Computed values

Calculations on Pb2Au (I4/mcm) with SevenNet-l3i5 (machine-learned potential) yield an atomic volume of 27.0 Å³/atom. As measured, it has a volume of 25.13 Å³/atom (diffraction).
With PBEsol, we obtain for Rh3Si2 (P-3m1) (+2% (0001) biaxial strain) an atomic volume of 13.9 Å³/atom.
With PBE, we obtain for hexagonal NbB2 an atomic volume of 9.3 Å³/atom.
Calculations on Na2Te (P63/mmc) with SevenNet-l3i5 (machine-learned potential) yield an atomic volume of 29.2 Å³/atom. In the lab, Na2Te (Fm-3m) shows a volume of 32.42 Å³/atom (diffraction).